First-principles data

According to r2SCAN+rVV10, NaScS₂ (R-3m, #166) has a static dielectric constant κ of 13.8.
According to DFT-PBEsol, LiIr(SO₄)₂ (C2/m, #12) has a static dielectric constant κ of 9.6.
At the DFT (r2SCAN) level, Ca₂AlVO₆ (R-3, #148) shows a static dielectric constant κ of 48.3.
According to DFT (r2SCAN), KBaVO₄ (Pnma, #62) has a static dielectric constant κ of 11.2.
At the r2SCAN+rVV10 level, Ra2ZrSe4 (I4/mmm) shows a static dielectric constant κ of 38.2.
At the HSE06+D3 level, hexagonal BaH₂ (P6₃/mmc, #194) shows a static dielectric constant κ of 9.1.
At the DFT (r2SCAN) level, UO₂(SO₄) (P3₁, #144) shows a static dielectric constant κ of 6.7.
At the DFT (r2SCAN) level, SrMgZn₄P₄ (P-3m1, #164) shows a static dielectric constant κ of 22.2.
Measurements on Ba2ZnSi2O7 (C2/c) find a static permittivity of 8.09 (polycrystal, microwave measurement at 12.5 GHz). At the r2SCAN+rVV10 level, Ba₂ZnSi₂O₇ (C2/c, #15) shows a static dielectric constant κ of 8.7.
According to DFT (r2SCAN), AgRhS₂ (Fd-3m, #227) has a static dielectric constant κ of 32.9.
At the DFT (r2SCAN) level, HgMoO4 (C2/c) shows a static dielectric constant κ of 11.6.
At the DFT (r2SCAN) level, CsLuMo₂O₈ (P-3m1, #164) shows a static dielectric constant κ of 6.6.
According to DFT (r2SCAN), RbTlWO₄ (C2/m, #12) has a static dielectric constant κ of 11.6.
At the DFT (r2SCAN) level, Na₃AsS₃ (R3c, #161) shows a static dielectric constant κ of 11.1.
At the r2SCAN+rVV10 level, ZrOF₂·6H₂O (P2/m, #10) shows a static dielectric constant κ of 11.1.
According to r2SCAN+D4, Sc₃AsO₆ (P-3, #147) has a static dielectric constant κ of 13.7.